Computed values

monoclinic C<sub>13</sub>H<sub>10</sub>N<sub>4</sub>S<sub>5</sub> (C2, #5), at 0.5 GPa | r2SCAN+D3(BJ) | lattice constant b: 5.585 Å | lattice constant c: 6.629 Å | density: 1.688 g/cm³ | mean distance to the nearest neighbour: 1.233 Å | shortest distance from N to its first shell of neighbours: 1.019 Å | longest distance from N to its first shell of neighbours: 1.447 Å
orthorhombic Lu-Zn-Ni compound Lu<sub>2</sub>ZnNi<sub>2</sub> (Immm, #71), -1.5% uniaxial strain along [100] | HSE06 | calculated band gap: 0.00 eV
orthorhombic Sc<sub>4</sub>As<sub>3</sub>S (Cmmm, #65) | SevenNet-l3i5 (machine-learned potential) | lowest optical phonon at the zone centre (negative if imaginary): 87.64 cm⁻¹
Mg3La3CoPd2 (P-62m) | HSE06 | density of states within about 0.2 eV of the Fermi level: 0.607 states/eV per atom
trigonal ordered CdBeSe<sub>0.5</sub>Te<sub>1.5</sub> (P3m1, #156) | LDA | hole mass (harmonic mean over directions): 0.245 m_e
tetragonal Nb-Ru-Mo compound Nb<sub>2</sub>RuMo (P4/mmm, #123) | HSE06 (remark: doubtful: it includes the strain energy of another functional's geometry) | formation energy: -0.37 eV/atom
rhombohedral Ti<sub>3</sub>NbC<sub>2</sub>N<sub>2</sub> (R3m, #160) | PET-OMat-S (machine-learned potential) | lowest optical phonon at the zone centre (negative if imaginary): 115.0 cm⁻¹
rhombohedral NaNCO (R3m, #160), -2.4% biaxial strain in the (0001) plane | PBEsol | hole mass (harmonic mean over directions): 2.319 m_e | energy relative to the unstrained cell: 2.629 meV/atom | mean in-plane stress, positive in tension: -1.037 GPa
orthorhombic Y-Zr compound YZr<sub>7</sub> (Immm, #71) | PBEsol | calculated band gap: 0.00 eV
hexagonal Ni-Ag-Cu-In compound Ni<sub>2</sub>AgCuIn<sub>2</sub> (P-6m2, #187) | HSE06 | calculated band gap: 0.00 eV
orthorhombic Fe-Co-Pt-Ni compound FeCoPtNi (Pmmm, #47), +1% biaxial strain in the (001) plane | EAM (force field) | energy relative to the unstrained cell: 0.816 meV/atom | mean in-plane stress, positive in tension: 1.061 GPa
trigonal Zn<sub>3</sub>STe<sub>2</sub> (P3m1, #156), +0.5% uniaxial strain along [1-100] | SevenNet-0+D3(BJ) (machine-learned potential) | energy relative to the unstrained cell: 0.068 meV/atom | uniaxial stress, positive in tension: 0.174 GPa
orthorhombic AgCNS (Pnnm), -1% uniaxial strain along [001] | r2SCAN | lattice constant a: 6.962 Å | lattice constant b: 11.27 Å | lattice constant c: 4.066 Å | density: 3.454 g/cm³ | mean distance to the nearest neighbour: 1.541 Å | shortest distance from C to its first shell of neighbours: 1.173 Å; vs measured: AgCNS (Pnnm): a = 7.043, b = 11.219, c = 4.083 Å (diffraction, on the paper's own axes); unstrained AgCNS (C2/c): density 3.746 g/cm³
orthorhombic CH<sub>4</sub>N<sub>2</sub>S (Pmc2<sub>1</sub>, #26), at 4 GPa | HSE06+D3 | volume: 8.8 Å³/atom
AgIrRh4Ni2Al8 (Imm2) | PET-OMat-S (machine-learned potential) | shear modulus (Hill average): 42.59 GPa | Young's modulus (Hill average): 117.8 GPa | Poisson's ratio (Hill average): 0.383 | longitudinal speed of sound in a polycrystal: 5.313 km/s | transverse speed of sound in a polycrystal: 2.310 km/s | elastic Debye temperature: 325.5 K
trigonal Cd<sub>2</sub>Zn<sub>4</sub>S<sub>5</sub>Te (P3, #143), -1.5% biaxial strain in the (0001) plane | evGW0@r2SCAN | calculated smallest direct gap: 2.969 eV
GeTl2S4 (C2/m) | PET-MAD-S 1.6 (machine-learned potential) (remark: without LO-TO splitting) | highest zone-center phonon frequency: 300 cm-1
cubic Ti-Cu compound Ti<sub>3</sub>Cu (Pm-3m, #221), +1% biaxial strain in the (110) plane, other dimensions held | PBEsol (remark: doubtful) | mean in-plane stress, positive in tension: 2.571 GPa
monoclinic RaSrSTe (Cm, #8) | PET-MAD-S 1.6 (machine-learned potential) | formation energy: -2.11 eV/atom
AgCl3 (R-3m) | GFN1-xTB (tight binding) | bulk modulus: 35 GPa
VTe2 (P-6m2), on the lattice of MoTe2 | LDA | density of states within about 0.2 eV of the Fermi level: 0.637 states/eV per atom | spin polarisation near the Fermi level: 2.60 % | largest spin moment on one atom: 0.737 μB
tetragonal Pd-Co-In compound PdCoIn<sub>4</sub> (P4/mmm, #123) | PET-OMat-S (machine-learned potential) | lowest optical phonon at the zone centre (negative if imaginary): 37.23 cm⁻¹
RbKSrCr2O8 (R3m), +3% biaxial strain in the (0001) plane | PBEsol | volume: 15.9 Å³/atom
tetragonal yttrium bismuth oxide (Y<sub>2</sub>BiO<sub>2</sub>) (I4/mmm, #139) | LDA | volume: 19.0 Å³/atom
rhombohedral Li<sub>3</sub>TaS<sub>3</sub>Te (R3m, #160) | PBEsol | volume: 28.6 Å³/atom
triclinic C<sub>3</sub>H<sub>5</sub>NS<sub>2</sub> (P-1, #2), at 6 GPa | HSE06+D3 | lattice constant a: 4.981 Å | lattice constant b: 5.913 Å | lattice constant c: 7.052 Å | density: 2.029 g/cm³ | mean distance to the nearest neighbour: 1.206 Å | shortest distance from S to its first shell of neighbours: 1.657 Å; vs measured: C3H5NS2 (P-1): a = 5.484, b = 6.5, c = 7.676 Å (single crystal, 150 K, single-crystal diffraction, on the paper's own axes)
trigonal Hf<sub>3</sub>Sn<sub>2</sub>S<sub>3</sub>Se<sub>7</sub> (P3m1, #156) | LDA | calculated band gap: 0.43 eV
monoclinic silver bismuth sulfide (AgBi<sub>3</sub>S<sub>5</sub>) (C2/m, #12), +3% biaxial strain in the (100) plane, other dimensions held | PBEsol | mean electron effective mass: 0.31 m_e
tetragonal Sc-Fe-Co compound Sc<sub>4</sub>FeCo (P4/mmm, #123) | PBEsol+DMFT | largest lasting moment of a d shell in the paramagnet: 0.400 μB | largest instantaneous moment of a d shell: 1.641 μB | mass enhancement of the quasiparticles: 1.326
orthorhombic palladium germanide (PdGe<sub>3</sub>) (Pmmn, #59) | r2SCAN (remark: doubtful) | density of states within about 0.2 eV of the Fermi level: 0.360 states/eV per atom
tetragonal calcium nickel oxide (CaNiO<sub>2</sub>) (P4/mmm, #123) | PBEsol+SOC (remark: doubtful) | largest spin moment on one atom: 0.376 μB
Mg2Zn3O5 (Imm2), -4.5% biaxial strain in the (001) plane | r2SCAN (remark: doubtful) | hole mass (harmonic mean over directions): 0.937 m_e